First-principles data

Formula  System  Functional  E_vac − E_CBM [eV]  experiment
2H-tungsten disulphide  isolated sheet, 3-layer-thick film  rev-vdW-DF2  4.2  WS2 (R3m): electron affinity 3.62 eV (film, 1 layer, inverse photoemission with UPS)